Simulation summary

compound  space group  experimental value  method  volume [Å³ per atom]
GeS2  P42/nmc  GeS2 (I-42d): volume 22.88 Å³/atom (diffraction)  r2SCAN+rVV10  22.2